Calculated properties

Experiment gives SrY2O4 (Pnma) a shear modulus of 64 GPa (polycrystal, 99% dense, ultrasonic pulse-echo). Experiment gives SrY2O4 (orthorhombic, Pnma) a Young's modulus of 162 GPa.
Task: estimate the DFT (r2SCAN) result for strontium yttrium oxide (#174).
Answer: G 64 GPa and E 162 GPa

Q: What does DFT (r2SCAN) give for GdFeO3-type YVO3?
A: The G is 92 GPa and the E is 239 GPa.

Q: What does DFT (r2SCAN) give for Na2SnOsO6 (C2/m)?
A: The G is 46 GPa and the E is 118 GPa.

Q: What does DFT (r2SCAN) give for HoVO4 (P4/nbm)?
A: The G is 64 GPa and the E is 170 GPa.

Q: What does DFT (r2SCAN) give for Nb3WC4 (#166)?
A: The G is 189 GPa and the E is 474 GPa.

Task: estimate the DFT (r2SCAN) result for Mg2Sn3O8 (#186).
Answer: G 63 GPa and E 163 GPa

Task: estimate the DFT (r2SCAN) result for Li2Mn2GaTe5 (#9).
Answer: G 6 GPa and E 18 GPa

Q: What does r2SCAN+rVV10 give for SbI2F (P-1)?
A: The G is 4 GPa and the E is 11 GPa.

Task: estimate the r2SCAN+rVV10 result for MgSO3·5H2O (P1).
Answer: G 11 GPa and E 29 GPa

Q: What does r2SCAN+rVV10 give for BiAl3Te3 (#166)?
A: The G is 13 GPa and the E is 32 GPa.

Q: What does DFT (r2SCAN) give for Mo3Mn (#129)?
A: The G is 104 GPa and the E is 267 GPa.

Task: estimate the DFT (r2SCAN) result for LiP (P21/c).
Answer: G 29 GPa and E 70 GPa

Q: What does DFT (r2SCAN) give for SrPb(SeO4)2 (I-4)?
A: The G is 23 GPa and the E is 64 GPa.

Task: estimate the DFT (r2SCAN) result for lithium pertechnetate (#63).
Answer: G 22 GPa and E 52 GPa

Task: estimate the DFT (r2SCAN) result for Sr7Sn(BO3)6 (R-3).
Answer: G 40 GPa and E 100 GPa

Q: What does r2SCAN+U give for NiPdO3 (#148)?
A: The G is 85 GPa and the E is 222 GPa.

Task: estimate the DFT (r2SCAN) result for CuTaO3 (#2).
Answer: G 19.4 GPa and E 52.4 GPa

Task: estimate the DFT (r2SCAN) result for Cr5AlC4 (#194).
Answer: G 90 GPa and E 231 GPa

Q: What does DFT (r2SCAN) give for Al5C3N (#186)?
A: The G is 124 GPa and the E is 300 GPa.

Task: estimate the DFT (r2SCAN) result for Sr2ZnGe (#11).
Answer: G 24 GPa and E 59 GPa

Q: What does DFT (r2SCAN) give for La3Th3PaO13 (#160)?
A: The G is 72 GPa and the E is 189 GPa.

Task: estimate the DFT (r2SCAN) result for Li6Ca14P6SI14 (P-3).
Answer: G 19 GPa and E 48 GPa

Task: estimate the DFT (PBEsol) result for TaMn2C2 (#166).
Answer: G 104 GPa and E 271 GPa

Task: estimate the DFT (r2SCAN) result for NiGa (P6/mmm).
Answer: G 82 GPa and E 207 GPa

Task: estimate the DFT (r2SCAN) result for V3MnB8 (#191).
Answer: G 222 GPa and E 516 GPa

Task: estimate the DFT (r2SCAN) result for Mo3MnC2 (#7).
Answer: G 126 GPa and E 325 GPa

Q: What does r2SCAN+U+rVV10 give for CrRuF8 (#2)?
A: The G is 20 GPa and the E is 48 GPa.

Q: What does r2SCAN+U+rVV10 give for Mn2Fe2O5 (#156)?
A: The G is 43 GPa and the E is 113 GPa.

In the lab, NbO2 (tetragonal, I41/a) shows a shear modulus of 97.19 GPa (296 K, Hill average from single-crystal constants, ultrasonic pulse).
Task: estimate the DFT (PBEsol) result for niobium dioxide (#139).
Answer: G 23 GPa and E 63 GPa

Q: What does DFT (r2SCAN) give for HfMn2Be3 (P6/mmm)?
A: The G is 108 GPa and the E is 247 GPa.

Q: What does r2SCAN+U give for Cu2GaO4 (#74)?
A: The G is 70 GPa and the E is 186 GPa.

Task: estimate the r2SCAN+U result for Zn7FeScO10 (#160).
Answer: G 50 GPa and E 135 GPa